DFT results

Task: estimate the DFT-r2SCAN result for Ni1 Pt1 (Cmmm, no. 65).
Answer: μ_0M_s 0.52 T and spin polarisation P(E_F) -58 %
Experimentally, Ni0.5Pt0.5 (alloy, Fm-3m) has a saturation moment per atom of 0.22 μB (average moment per atom).

Task: estimate the r2SCAN+rVV10 result for Rb2Ac2PaSe6 (C2/m).
Answer: μ_0M_s 0.028 T

Task: estimate the DFT-r2SCAN result for Mn2 Ta1 Ti1 (P4/mmm, no. 123).
Answer: μ_0M_s 0.13 T and spin polarisation P(E_F) -54 %

Task: estimate the r2SCAN+U+rVV10 result for Br5 Cu1 Mn1 (C2/c, no. 15).
Answer: μ_0M_s 0.19 T and spin polarisation P(E_F) 100 %

Task: estimate the DFT-r2SCAN result for Fe2 Mg2 Sc5 (Cmce, no. 64).
Answer: μ_0M_s 0.091 T and spin polarisation P(E_F) -2 %

Task: estimate the r2SCAN+U result for Ni1 O24 P6 Ti3 V2 (R3, no. 146).
Answer: μ_0M_s 0.21 T

Task: estimate the DFT-r2SCAN result for Mn1 Ni4 Y1 (F-43m, no. 216).
Answer: μ_0M_s 0.80 T and spin polarisation P(E_F) -73 %

Q: What does DFT-r2SCAN give for Fe2 Ni1 Pd1 (P4/mmm, no. 123)?
A: The μ_0M_s is 1.65 T and the spin polarisation P(E_F) is -57 %.

Task: estimate the r2SCAN+U result for Ca(VO)2(PO4)2·4H2O (P1, no. 1).
Answer: μ_0M_s 0.092 T

Q: What does DFT-r2SCAN give for C3 Mo1 Y3 (Cmcm, no. 63)?
A: The μ_0M_s is 0.048 T and the spin polarisation P(E_F) is 21 %.

Q: What does DFT-r2SCAN give for Al3 Sc3 Zn2 (Cmcm, no. 63)?
A: The μ_0M_s is 0.060 T and the spin polarisation P(E_F) is 27 %.

Q: What does DFT-r2SCAN give for Co1 Cu2 Pt8 (C2/m, no. 12)?
A: The μ_0M_s is 0.25 T and the spin polarisation P(E_F) is -15 %.

Q: What does DFT-r2SCAN give for η-carbide-type Ti4Ir2O?
A: The μ_0M_s is 0.075 T and the spin polarisation P(E_F) is -26 %.

Task: estimate the r2SCAN+rVV10 result for Cr1 Cs1 Cu1 Se1 Te2 (P21/m, no. 11).
Answer: μ_0M_s 0.18 T and spin polarisation P(E_F) 33 %

Task: estimate the DFT-r2SCAN result for Ag1 Ti1 Zn6 (P4/mmm, no. 123).
Answer: μ_0M_s 0.026 T and spin polarisation P(E_F) -10 %

Q: What does DFT-r2SCAN give for Co2 Fe2 Ge1 Si1 V2 (P-4m2, no. 115)?
A: The μ_0M_s is 0.51 T and the spin polarisation P(E_F) is 92 %.